First-principles data

Crystal, Symmetry, System, observed, Theory, Result
AgF, I4/mmm, -, AgF (Fm-3m): volume 14.89 Å³/atom (diffraction), rev-vdW-DF2, average volume per atom 15.6 Å3/atom
InGaO3, R3c, -, -, GGA-PBEsol, hole effective mass (harmonic mean over directions) 1.520 m0
Ge2SbPTe5, P3m1, -, -, rev-vdW-DF2, average volume per atom 28.1 Å3/atom
CoPd5Ge2Si, Pm, -, -, MACE-MPA-0 (machine-learned potential), average volume per atom 14.8 Å3/atom
melilite-type Ca2CoSi2O7, -, spins antiparallel between neighbouring (100) planes, "Ca2CoSi2O7 (P-421m): ordered moment 3.1 μB (for Co, give or take 0.2, at 2 K, by neutron diffraction, on a single crystal)", GGA-PBE, maximum atom-resolved spin moment 2.375 μB; E − E(FM start) -9.96 meV per Co atom
LaMnSi2, Cmcm, (100)-plane biaxial strain: +1.2%, "LaMnSi2 (Cmcm): a = 4.191, b = 17.68, c = 4.073 Å (293 K, diffraction, on the paper's own axes)", GGA-PBE, lattice parameter a 4.119 Å; cell parameter along the b axis 17.94 Å; lattice parameter c 4.074 Å; crystal density 5.516 g/cc; nearest-neighbor distance averaged over all atoms 2.581 Å; shortest Mn–X distance (X in the first shell) 2.389 Å
HfMoP2, Imm2, -1.2% uniaxial strain along [100], -, GGA-PBE, average volume per atom 16.1 Å3/atom
trigonal Te, P3221, -, volume 33.77 Å³/atom (diffraction), r2SCAN+D3(BJ), average volume per atom 34.2 Å3/atom
B2 TiRu, Pm-3m, -, -, revPBE, incompressibility 208 GPa
Cd4HfSnO8, P2/m, -0.5% biaxial strain in the (010) plane, -, GGA-PBE, CBM effective mass 0.18 m0
MoSi3C4, Cm, -2% uniaxial deformation along [001], -, MACE-MPA-0 (machine-learned potential), average volume per atom 10.9 Å3/atom
Cs2Ba2Cl3I3, Pmmm, -, -, PET-OMAD-S+D3(BJ) (machine-learned potential), formation energy from the elements -2.10 eV per atom